## monoclinic Bi$_3$SbTe$_6$ [No. 12]
PBEsol+D3 results
remark: doubtful: it includes the strain energy of another functional's geometry
relative energy E$_{rel}$ (reference: Pm ordering): -0.344 meV/atom

## trigonal TiMoSTe$_3$ [No. 156], lattice fixed to that of WMoSTe$_3$
rev-vdW-DF2 results
mean nearest-neighbour (NN) spacing: 2.625 Å
mean distance d$_{avg}$ of the 6 nearest atoms from the Ti site: 2.600 Å

## KNa2PS4 [I-42m], on the lattice of KAg2PS4
MACE-MPA-0 (machine-learned potential) results
remark: without LO-TO splitting
ω$_{max}$(Γ): 527 cm^-1

## Ba3ZrTi2O9 [Pmm2], +1.2% biaxial strain in the (001) plane
GGA-PBE results
ΔE vs. the undeformed cell: 3.298 meV/atom
average in-plane normal stress (+ tensile, − compressive): 3.312 GPa

## ilmenite-type SnMnO$_3$
r2SCAN+rVV10 results
magnetic moment: 0.00 μB per atom

## trigonal CSiO$_4$ [No. 164]
GGA-PBE results
remark: doubtful
hole effective mass m$_h$* harmonically averaged over directions: 1.295 mₑ

## trigonal Cd$_3$ZnS$_3$Se [No. 156]
Stillinger-Weber (force field) results
Voigt–Reuss–Hill shear modulus: 39.90 GPa
polycrystalline Young's modulus (Hill): 99.27 GPa
single-crystal elastic constant C11: 120.3 GPa
single-crystal elastic constant C12: 38.41 GPa
single-crystal elastic constant C13: 34.70 GPa
single-crystal elastic constant C33: 125.6 GPa

## TiSi2C3 [P3m1], -3% biaxial strain in the (0001) plane
PET-OMat-S (machine-learned potential) results
ΔE vs. the undeformed cell: 29.29 meV/atom
average in-plane normal stress (+ tensile, − compressive): -14.42 GPa

## GeSi5 [I-4m2], -0.75% biaxial strain in the (001) plane
HSE06@PBE results
calculated electronic band gap: 1.07 eV

## rutile germania, (100) biaxial strain, ε = +1%
GGA-PBE results
remark: doubtful
static ε$_r$: 15.6
experiment: unstrained GeO2 (P42/mnm): static permittivity = 14.5 (single crystal, in the basal plane, infrared reflectance)

## tetragonal NdAlGe [No. 109], (001) biaxial strain, ε = -1.2%
SevenNet-l3i5 (machine-learned potential) results
ΔE vs. the undeformed cell: 2.392 meV/atom
average in-plane normal stress (+ tensile, − compressive): -1.435 GPa

## monoclinic HfTi$_2$SiO$_8$ [No. 6], uniaxial [010] strain of +1.5%
r²SCAN results
hole effective mass m$_h$* harmonically averaged over directions: 1.770 mₑ
ΔE vs. the undeformed cell: 2.614 meV/atom
σ (uniaxial, tension positive): 5.594 GPa

## trigonal SiGe$_{15}$ [No. 156], (0001) biaxial strain, ε = -1%
SevenNet-l3i5 (machine-learned potential) results
atomic volume: 23.3 Å3/atom

## triclinic GeSnSi$_4$N$_8$ [No. 1], uniaxial [100] strain of -1.2%
GGA-PBEsol results
longest Si bond length in the first coordination shell: 1.812 Å
average transverse strain: 0.252 %

## cubic Cu$_3$Co [No. 225]
GGA-PBE results
remark: not the ground state; without LO-TO splitting
ω$_{max}$(Γ): 238 cm^-1

## VMnFe4 [P-6m2]
GGA-PBEsol results
remark: doubtful
lattice parameter a: 4.597 Å
c-axis lattice parameter: 7.460 Å
density: 8.008 g/cm³
mean nearest-neighbour (NN) spacing: 2.382 Å
shortest center-to-vertex distance in the V coordination polyhedron: 2.654 Å
longest V bond length in the first coordination shell: 2.833 Å

## hexagonal indium monotelluride (InTe) [No. 194], (0001) biaxial strain, ε = -1.2%
PET-OMAD-S+D3(BJ) (machine-learned potential) results
ΔE vs. the undeformed cell: 1.811 meV/atom
average in-plane normal stress (+ tensile, − compressive): -0.759 GPa

## rhombohedral Ga$_5$AlN$_6$ [No. 146]
MACE-MPA-0 (machine-learned potential) results
B$_0$: 159 GPa

## TiNbCP [R3m]
GGA-PBEsol results
remark: without LO-TO splitting
ω$_{max}$(Γ): 588 cm^-1

## trigonal Si$_3$C$_2$Ge [No. 156]
GGA-PBE results
density of electronic states g(E) within roughly 0.4 eV on either side of the Fermi level: 0.172 states/eV per atom

## monoclinic AuFeV$_2$O$_7$ [No. 5]
GGA-PBE results
atomic volume: 13.3 Å3/atom

## trigonal HfSnS$_4$ [No. 164], uniaxial [11$\bar{2}$0] strain of -0.8%
r2SCAN+D3(BJ) results
calculated electronic band gap: 1.40 eV

## orthorhombic AuGa [No. 62]
GGA-PBE results
density of electronic states g(E) within roughly 0.2 eV on either side of the Fermi level: 0.273 states/eV per atom

## rhombohedral Sn$_2$Ge$_5$Pb [No. 160]
PET-OMat-S (machine-learned potential) results
formation enthalpy: 0.13 eV atom⁻¹